DFT results

BEEF-vdW run on trimanganese silicide (Mn3Si) [Fm-3m] finished: average volume per atom = 11.3 Å³ per atom [measured: volume 11.67 Å³/atom (diffraction)]